First-principles data

| Compound | Space group | System | Theory | Remark | Result | measured |
|---|---|---|---|---|---|---|
| YPtP2 (yttrium platinum phosphide) | I-4m2, #119 | - | SevenNet-0 (machine-learned potential) | - | atomic volume 19.0 Å^3/atom | - |
| Li2MgZnAs2 (lithium magnesium zinc arsenide) | P-4m2, #115 | - | PET-OMAD-S (machine-learned potential) | - | incompressibility 39 GPa | - |
| ScSi2NbO8 | I-4, #82 | - | PET-OMat-S+D3(BJ) (machine-learned potential) | - | Voigt–Reuss–Hill shear modulus 102.5 GPa; polycrystalline Young's modulus (Hill) 267.2 GPa; C11 436.3 GPa; C12 187.3 GPa; C13 136.1 GPa; C33 300.9 GPa | - |
| TiNiCuSi2 | I-4m2 | - | hybrid DFT (HSE06) | - | lowest zone-center optical phonon frequency (negative if imaginary) 155.8 cm⁻¹ | - |
| Mg2SiO4 | Cmc21, #36 | - | DFT-LDA | doubtful: it includes the strain energy of another functional's geometry | enthalpy of formation -3.09 eV atom⁻¹ | Mg2SiO4 (Pnma): formation enthalpy = -2177 kJ/mol, or -3.223 eV/atom (298 K, Kubaschewski's thermochemical tables) |
| HfTaGe (hafnium tantalum germanide) | P4/nmm, #129 | - | DFT (PBEsol) | - | atomic volume 17.9 Å^3/atom | - |
| Zn2CdS2Se | P3m1, #156 | - | DFT-LDA | - | atomic volume 17.4 Å^3/atom | - |
| BaSrSn2N4 | I-4 | -0.5% uniaxial strain along [110] | DFT (r2SCAN) | - | theoretical direct band gap 1.697 eV | - |